Computed values

PW91 gives Ru2IrAg in C2/m a V/N of 15 A^3/atom.
PBE predicts that trigonal Cu-Ir compound CuIr in P-3m1 has a N(E) within ~0.2 eV of E_F of 0.796 states/eV per atom.
PBE gives trigonal thallium gold tin fluoride TlAuSnF₆ in P3m1 (remark: without LO-TO splitting) a highest Γ-point phonon frequency of 525 1/cm.
HSE06 predicts that orthorhombic InB₃N₄ in Amm2 has a calculated lowest direct band-gap energy E_dir of 0.856 eV.
PBE gives Ni4SnBi12 in Im-3 a magnetic moment of 0.0 μB per atom.
PBE predicts that zinc-blende BN has a G_VRH of 383.2 GPa, a Hill-averaged Young's modulus of 856.6 GPa, a c11 of 780.1 GPa, a c12 of 170.2 GPa and a c44 of 446.5 GPa. In the lab, it shows a shear modulus of 409 GPa (cubic), a Young's modulus of 900 GPa (cubic, polycrystal, sintered), a C11 of 820 GPa, a C12 of 190 GPa and a C44 of 480 GPa.
PBEsol gives PbZrO3 in Pm-3m (on the lattice of PbTiO3) a mean nearest-neighbour distance of 2.124 angstrom and an average of the 6 shortest interatomic distances from the Zr site of 1.962 angstrom.
HSE06 predicts that BaSrHf2O6 in R3m (on the lattice of BaSrTi2O6) has a calculated lowest direct band-gap energy E_dir of 5.482 eV.
MACE-MPA-0 (machine-learned potential) predicts that Tl3ClBr2 in P-6m2 has a lowest q = 0 optical phonon frequency ν_opt (minus sign if imaginary) of 16.78 1/cm.
LDA gives trigonal ordered In₀.₅Al₀.₅Sb in P3m1 (+1% uniaxial strain along [11-20]) (remark: without LO-TO splitting) a highest Γ-point phonon frequency of 311 1/cm.
PBE gives rhombohedral Fe-Co-Pd compound Fe₂CoPd in R3m (on the lattice of Fe2CoNi) a mean nearest-neighbour distance of 2.460 angstrom and an average of the 12 shortest interatomic distances from the Pd site of 2.563 angstrom.
PET-MAD-S 1.6 (machine-learned potential) gives monoclinic Pb₂LaPS₆ in C2/m a lowest q = 0 optical phonon frequency ν_opt (minus sign if imaginary) of 14.01 1/cm.
PBEsol gives cubic Li-In compound LiIn₃ in Pm-3m a calculated density of 6.562 g/cc, a mean nearest-neighbour distance of 3.156 angstrom, a unit cell dimension a of 4.463 angstrom and an average of the 12 shortest interatomic distances from the Li site of 3.156 angstrom.
MACE-MPA-0+D3(BJ) (machine-learned potential) gives trigonal WMo₃S₄Se₄ in P3m1 (-2% biaxial strain in the (0001) plane) an energy relative to the unstrained structure of 14.13 meV/atom and a mean in-plane stress σ_∥ (positive = tensile) of -6.205 GPa.
PBEsol predicts that trigonal Ti₂HfCN₂ in P3m1 (-4.5% biaxial strain in the (11-20) plane) has a N(E) within ~0.2 eV of E_F of 0.313 states/eV per atom, an energy relative to the unstrained structure of 85.55 meV/atom and a mean in-plane stress σ_∥ (positive = tensile) of -31.38 GPa.
LDA (VWN) gives tetragonal Li-Pb compound Li₂Pb₅ in P4/mbm (remark: doubtful: the k-mesh, or the interpolation on it, may be too coarse) a N(E) within ~0.4 eV of E_F of 0.414 states/eV per atom.
PBE gives trigonal ordered W₀.₇₅Mo₀.₂₅B₂ in P3m1 (+0.8% uniaxial strain along [0001]) a N(E) within ~0.4 eV of E_F of 0.292 states/eV per atom, an energy relative to the unstrained structure of 1.086 meV/atom and a stress along the uniaxial loading direction (positive for tension) of 4.722 GPa.
LDA predicts that CsCl-type CsBr (+1.2% biaxial strain in the (110) plane) has a lowest q = 0 optical phonon frequency ν_opt (minus sign if imaginary) of 74.99 1/cm.
PBE gives monoclinic cobalt nickel silicide CoNiSi₂ in P2₁ a V/N of 11 A^3/atom.
r2SCAN gives orthorhombic ordered Hf₀.₂₅Zr₀.₇₅O₂ in C222 (-1.5% biaxial strain in the (100) plane) (remark: doubtful) an orientationally averaged effective hole mass (harmonic average) of 1.507 m0.
PBE gives TaCr2 in P63/mmc (+2.4% biaxial strain in the (11-20) plane, other dimensions held) a mean nearest-neighbour distance of 2.586 angstrom, a shortest Ta–neighbor distance in the first coordination shell of 2.880 angstrom and a longest Ta–neighbour distance in the first coordination sphere of 3.127 angstrom.
r²SCAN+D3(BJ) predicts that MnC2O6 in P21/c (+2.4% biaxial strain in the (001) plane) (remark: doubtful) has a cell length b of 6.874 angstrom and a strain along the (001) plane normal of -2.155 %.
PBE+D3(BJ) gives rhombohedral bismuth vanadium carbide BiVC₂ in R3m (remark: doubtful: the gap is so narrow that the bands may be inverted) a CBM effective mass of 0.83 m0.
SCAN predicts that a 2D sheet of molybdenum selenide MoSe₂ has an ionization potential of 5.5 eV.
EAM (force field) gives rhombohedral Ta-Co compound Ta₆Co₇ in R-3m an incompressibility of 170 GPa.
PBEsol gives rhombohedral yttrium gallium nitride YGaN₂ in R-3m (on the lattice of ScGaN2) (remark: without LO-TO splitting) a highest Γ-point phonon frequency of 696 1/cm.
PBE0@PBE gives monoclinic GeSi₂N₄ in P2₁/m a calculated lowest direct band-gap energy E_dir of 5.898 eV.
PET-MAD-S 1.6 (machine-learned potential) gives rhombohedral ordered ZnSe₀.₅Te₀.₅ in R3m (+2.4% biaxial strain in the (0001) plane, other dimensions held) an energy relative to the unstrained structure of 11.25 meV/atom and a mean in-plane stress σ_∥ (positive = tensile) of 2.754 GPa.
PBE predicts that tetragonal rubidium lanthanum tin sulfide RbLaSn₂S₆ in P4/mmm (on the lattice of RbLaTi2S6) has a N(E) within ~0.2 eV of E_F of 0.162 states/eV per atom.
optB88-vdW predicts that rhombohedral WS₂ (-2% biaxial strain in the (10-10) plane) has an energy relative to the unstrained structure of 7.435 meV/atom and a mean in-plane stress σ_∥ (positive = tensile) of -3.427 GPa.
PBE+D3(BJ)-ATM predicts that tetragonal SiC in I-4m2 (-2% biaxial strain in the (001) plane) (remark: doubtful) has an energy relative to the unstrained structure of 7.589 meV/atom.
Stillinger-Weber (force field) predicts that wurtzite ZnS in P6₃mc (+2% biaxial strain in the (0001) plane) (remark: without LO-TO splitting) has a highest Γ-point phonon frequency of 466 1/cm. Experiment gives unstrained ZnS (F-43m) a highest zone-centre phonon of 277.5 cm⁻¹ (16 K, Raman scattering).